Calculated properties

Calculations on monoclinic LiCaMnF6 [Cc] with PBE+U yield a net spin moment of 0.4 μ_B/atom.
With r2SCAN+SOC, we obtain for tetragonal WSi2 [I4/mmm] a N(E) within ~0.2 eV of E_F of 0.071 states/eV per atom.
Calculations on trigonal Hf4ZrSe10 [P-3m1] with DFT (PBE) (remark: doubtful: it includes the strain energy of another functional's geometry) yield an enthalpy of formation of -1.4 eV per atom.
With HSE06@PBE, we obtain for a sheet of AsI3 a calculated bandgap energy of 2.9 eV.
With optB88-vdW, we obtain for cubic FeNi3 [Pm-3m] (constrained to the FePd3 lattice) a N(E) within ~0.2 eV of E_F of 0.953 states/eV per atom, a mean Fermi speed of 2.648 10⁵ m/s, a spin polarisation in the vicinity of the Fermi level of -62.82 % and a maximum atom-resolved spin moment of 3.181 Bohr magnetons. When unstrained FeNi3 (Cu3Au type (L1_2), Pm-3m) is measured, the ordered moment is 2.97 μB (for Fe, 298 K, neutron diffraction and magnetization).
Calculations on MgCdZn2O4 [Pm] with r2SCAN meta-GGA yield an electron effective mass m* of 0.22 m_0.
With r2SCAN+rVV10, we obtain for monoclinic Ge2SSe [Pm] (under biaxial strain of +2% in the (001) plane) an elastic strain energy of 5.208 meV per atom and a mean biaxial stress (tension positive) of 1.753 GPa.
Calculations on 6H-silicon carbide [P6_3mc] (under biaxial strain of +2.4% in the (11-20) plane) with DFT (PBEsol) yield a lattice parameter a of 3.131 Å, a c-axis lattice parameter of 15.48 Å, a volumetric mass density of 3.089 g/cm3, an average nearest-neighbor distance of 1.901 Å, a minimum distance from Si to its nearest neighbors of 1.901 Å and a maximum first-shell bond length around silicon of 1.934 Å. Measurements on SiC (6H, P63mc) find a density of 3.22 g/cm³ (ceramic, commercial pressure-densified, proprietary additives). Measurements on unstrained SiC (α, P63mc) find a = 3.082, c = 15.112 Å.
Calculations on tetragonal Sr2PtSeO6 [I4/m] (constrained to the Sr2PtTeO6 lattice) with DFT (PBE) (remark: doubtful: the gap is so narrow that the bands may be crossed or inverted) yield a calculated bandgap energy of 0.1 eV.
With DFT (PBEsol), we obtain for trigonal Cd5HgZn2Se8 [P3m1] (+2% strain applied along the [0001] axis) a calculated bandgap energy of 0.0 eV.
Calculations on hexagonal LuSe (lutetium monoselenide) [P6_3mc] with r2SCAN meta-GGA (remark: doubtful: it includes the strain energy of another functional's geometry) yield an enthalpy of formation of -1.4 eV per atom.
Calculations on orthorhombic NiNbSi2 [Pmmm] with MACE-MPA-0 (machine-learned potential) (remark: doubtful: it relaxed to a cell whose proportions differ from the given one's by over 8%) yield a VRH shear modulus G of 37.95 GPa, a VRH Young's modulus of 107.0 GPa, a ν_H of 0.409, a longitudinal sound speed in the polycrystalline material of 6.165 km s⁻¹, a transverse elastic wave velocity in the polycrystal of 2.417 km s⁻¹ and a Debye temperature from elastic constants of 344.4 K.
Calculations on orthorhombic PtPd3Ni2Si3 [Amm2] (+1% strain applied along the [100] axis) with DFT (PBEsol) yield an average volume per atom of 13 Å³ per atom.
With DFT (PBE), we obtain for rhombohedral Tl3SbS3 [R3m] (shear strain of +6.75% between the [0001] and [1-100] directions) a direction-averaged hole mass m_h (harmonic mean) of 0.346 m_0. When unstrained Tl3SbS3 (R3m) is measured, the hole mass is 0.196 m_e (light holes, 10 K, from exciton line shapes in wavelength-modulated reflection).
With DFT (PBE), we obtain for tetragonal NiAl (nickel monoaluminide) [P4/mmm] (constrained to the TiAl lattice) a C13 of -0.20 GPa, a C33 of 46.64 GPa, a C44 of 13.43 GPa, a maximum atom-resolved spin moment of 0.000 Bohr magnetons, a ν_H of 0.190 and a longitudinal sound speed in the polycrystalline material of 3.621 km s⁻¹. Experiment gives unstrained NiAl (Pm-3m) a Poisson's ratio of 0.313 (polycrystal, 295 K).
Calculations on trigonal CdZnSSe [P3m1] with DFT (PBE) (remark: without LO-TO splitting) yield an ω_max(Γ) of 264 cm-1.
Calculations on trigonal Ge3Si5 [P3m1] (shear strain of +1.12% between the [1-100] and [0001] directions) with Tersoff (force field) yield an elastic strain energy of 0.408 meV per atom and a tangential stress of 0.556 GPa.
With GW (G₀W₀@PBE), we obtain for GeSi5 [I-4m2] a calculated min. direct gap of 1.104 eV.
With DFT-LDA, we obtain for monoclinic GaAl3AsSb3 [Cm] (under biaxial strain of -2% in the (100) plane) an electron effective mass m* of 0.08 m_0.
Calculations on monoclinic InAlN2 [Cm] (Cm ordering, 54% unlike pairs) with DFT (PBEsol) yield an average volume per atom of 13 Å³ per atom.
With WC, we obtain for orthorhombic Ru3Co [Imm2] a net spin moment of 0.1 μ_B/atom.
With PET-OMat-S (machine-learned potential), we obtain for orthorhombic VNI [Cmmm] (pressure: 6 GPa) an average volume per atom of 16 Å³ per atom.
With DFT-LDA, we obtain for hexagonal FeCo2 [P-6m2] (pressure: 4 GPa) a N(E) within ~0.2 eV of E_F of 1.502 states/eV per atom, a spin polarisation in the vicinity of the Fermi level of 1.26 % and a maximum atom-resolved spin moment of 1.411 Bohr magnetons.
Calculations on tetragonal Pb2CoHgO4 [P4/mmm] with HSEsol yield a calculated bandgap energy of 0.0 eV.
Calculations on trigonal Zn2SeS [P3m1] with DFT (PBEsol) (remark: without LO-TO splitting) yield an ω_max(Γ) of 330 cm-1.
Calculations on W3Mo5N8 [P-6m2] with r2SCAN+rVV10 yield a N(E) within ~0.4 eV of E_F of 0.364 states/eV per atom.
With PW91, we obtain for delta′-niobium nitride [P6_3/mmc] an enthalpy of formation of -1.2 eV per atom. In the lab, NbN (phase not stated) shows a formation enthalpy of -59 kcal/mol (298 K).
Calculations on tetragonal Li2Mg2CS [P4mm] with DFT (PBEsol) (remark: without LO-TO splitting) yield an ω_max(Γ) of 513 cm-1.
Calculations on hexagonal W3VS4Se4 [P-6m2] with PBE+D3(BJ) yield a lattice parameter a of 3.216 Å, a c-axis lattice parameter of 24.53 Å, a volumetric mass density of 7.910 g/cm3 and an average nearest-neighbor distance of 2.457 Å.
With SCAN, we obtain for trigonal NbWS3Se [P3m1] a N(E) within ~0.2 eV of E_F of 0.448 states/eV per atom.
With DFT (PBEsol), we obtain for orthorhombic MgCdGa2Al2O8 [Imm2] (-1% strain applied along the [100] axis) a direction-averaged hole mass m_h (harmonic mean) of 1.443 m_0, an elastic strain energy of 0.742 meV per atom and a stress along the uniaxial loading direction (positive for tension) of -2.091 GPa.
With GFN1-xTB (tight binding), we obtain for zinc-blende InAs [F-43m] (+2.25% shear strain between [001] and [110]) an elastic strain energy of 0.810 meV per atom and a tangential stress of 0.424 GPa.